Computed values

[PET-MAD-S 1.6 (machine-learned potential)] In4P in P-3m1, No. 164: bulk modulus B = 43 GPa
[PBEsol] Pd2Au2In3Sn in Pmm2, No. 25, lattice fixed to that of Ni2Au2In3Sn: density of states within about 0.2 eV of the Fermi energy = 0.325 states/eV per atom
[LDA] Cr4Zn2CN in P-3m1, No. 164 (remark: doubtful: it includes the strain energy of another functional's geometry): formation energy = -0.26 eV atom⁻¹
[HSE06] PbZn2S3 in P3m1, No. 156: calculated density = 4.958 g cm⁻³, mean nearest-neighbor separation = 2.431 Å, unit cell dimension a = 3.917 Å, length of lattice vector c = 10.94 Å, Zn-site bond length averaged over the 4 nearest neighbours = 2.379 Å
[r2SCAN] Sr3Pb5O8 in I4mm, No. 107, lattice fixed to that of Ba3Pb5O8: CBM effective mass = 0.95 mₑ
[SevenNet-0 (machine-learned potential)] Ti2W2Co2NiPt in Cmmm, No. 65, +0.5% (001) biaxial strain: atomic volume = 13.7 Å³ per atom
[BLYP] Al8P7As in Fmm2: CBM effective mass = 0.34 mₑ
[HISS] InNbO4 in P21212, No. 18: calculated E_gap = 4.63 eV
[HSE06+D3(BJ)] C10H10Cl4N2Pt in C2/m, No. 12: atomic volume = 11.5 Å³ per atom [observed: volume 11.74 Å³/atom (173 K, diffraction)]
[HSE06+D3] C14H10Br2 in P21/c, No. 14, at a pressure of 1 GPa: unit cell dimension a = 5.509 Å, unit cell dimension b = 16.38 Å, length of lattice vector c = 6.988 Å, calculated density = 2.024 g cm⁻³, mean nearest-neighbor separation = 1.188 Å, minimum first-shell coordination distance d_min of Br = 1.900 Å
[revTPSS] HfN in F-43m: calculated E_gap = 0.00 eV [observed: HfN (Fm-3m): band gap 0 eV (a metal, no gap)]
[PBEsol] CaCdOS in P63mc, No. 186, +0.5% uniaxial deformation along [0001]: atomic volume = 19.2 Å³ per atom